DFT results

## PtO₂N₂Cl₆ (P2₁/c, No. 14)
r2SCAN+rVV10 results
total magnetic moment per atom: 0.0 μB per atom

## GaSe doped to 10^18.25 cm⁻³ with cadmium and grown at 650 °C with the anion chemical potential a fraction 1 of the way from the anion-poor to the anion-rich limit
VASP (PBEsol) results
log10 of the hole concentration in cm⁻³: 18.05
log10 of the compensating charge density in cm⁻³: 15.44
thermodynamic supersaturation: 0.161 eV

## rhombohedral NaN₃(11-20) surface
r2SCAN+rVV10 results
γ_surf: 0.3 J/m²

## Zr in the Cu matrix at −1.5 GPa and a temperature of 330 °C
VASP (PBE) results
remark: positive pressure is hydrostatic tension
impurity–vacancy binding energy: 0.361 eV
relaxation volume of the impurity atom: 12.9 Å^3
Arrhenius activation energy of the solute diffusivity: 1.53 eV
log₁₀ D_solute (cm²/s): -14.87

## Zr₂TcOs (Fm-3m, No. 225)
r2SCAN meta-GGA results
ΔEf: -0.6 eV/atom

## CrCl₂ (P2₁/c, No. 14)
r2SCAN+rVV10 results
V/N: 22 Å³/atom
experiment: CrCl2 (Pnnm): volume = 22.88 Å³/atom (diffraction)

## Co₂AlGe₂ (P-3m1, No. 164)
BEEF-vdW results
V/N: 14 Å³/atom

## Li2Ac3Rh7 (R3m)
r2SCAN meta-GGA results
total magnetic moment per atom: 0.0 μB per atom